Calculated properties

formula, symmetry, system, method, remark, result, experimental value
3R-AgGaO2, -, -, r²SCAN, -, modulus of rigidity (Hill average) 49.47 GPa; VRH-averaged elastic modulus E 134.6 GPa; C11 260.5 GPa; C12 93.92 GPa; C13 80.35 GPa, -
Zr2Sn2S5Se3, #156, at 8 GPa, PET-MAD-S 1.6+D3(BJ) (machine-learned potential), -, V/N 20.6 Å^3/atom, -
Cu2ZnSiS2Se2, P1, -, PET-OMat-S (machine-learned potential), without LO-TO splitting, highest-frequency Γ mode without LO–TO splitting 451 cm⁻¹, -
Fe5RhPt2, I4/mmm, -1% biaxial strain in the (001) plane, MACE-MPA-0 (machine-learned potential), -, energy relative to the unstrained structure 1.029 meV atom⁻¹; mean in-plane normal stress in the tension-positive convention -1.213 GPa, -
BaSrRhH5, #44, -2.4% uniaxial strain along [100], MS2, doubtful, hole effective mass (harmonic mean over directions) 2.050 mₑ, -
TiTa4Fe5, #123, -, r²SCAN, doubtful, DOS near E_F (about ±0.2 eV) 0.800 states/eV per atom; spin polarization around the Fermi energy 25.41 %; largest local spin magnetic moment μ_spin 1.974 Bohr magnetons, -
Sn2PtS6, C2/m, at 6 GPa, r²SCAN+rVV10, -, calculated minimum direct band gap 1.559 eV, -
Mg2SiO4, #122, -, PBEsol, -, calculated energy gap 4.59 eV, "Mg2SiO4 (forsterite, Pnma): optical gap = 7.5 eV (single crystal, onset of absorption, possibly excitonic, band gap may be higher, optical transmission)"
TiAl3Cu12, Fmm2, -1% uniaxial strain along [100], r²SCAN, -, a-axis lattice constant 8.348 Å; length of lattice vector b 10.24 Å; cell length c 9.079 Å; crystallographic density D_x 7.627 g/cm^3; mean distance to the closest neighbouring atom 2.521 Å; shortest Cu–X distance (X in the first shell) 2.511 Å, -
Hf4ZrSe5Te5, #156, -, r²SCAN+rVV10, -, DOS near E_F (about ±0.4 eV) 0.198 states/eV per atom, -
BeGeN2, I-42d, -, PBEsol, -, lowest q = 0 optical phonon frequency ν_opt (minus sign if imaginary) 256.4 cm⁻¹; mean high-frequency relative permittivity 5.289; mean long-wavelength refractive index 2.300; refractive index difference n_e − n_o 0.017, -
MgSnO3, #99, -, GW (G0W0@PBE), -, calculated minimum direct band gap 2.781 eV, -
ZrTaNbSb, I4/mmm, -, HISS, -, V/N 19.6 Å^3/atom, -
Zn4P6N12S, #217, -, B3LYP, -, calculated minimum direct band gap 6.238 eV, -
CrB2, Cmmm, spins 90° spiral, PBEsol, -, largest local spin magnetic moment μ_spin 1.118 Bohr magnetons; magnetic energy difference ΔE vs. the FM-start calculation -29.40 meV per Cr atom; DOS near E_F (about ±0.4 eV) 0.597 states/eV per atom, "CrB2 (hexagonal C32 (AlB2-type), P6/mmm): ordered moment = 0.5 μB (single crystal, for Cr, neutron scattering)"
Ti2BAs, #63, -, SCAN+rVV10, doubtful: it includes the strain energy of another functional's geometry, E_form -0.80 eV atom⁻¹, -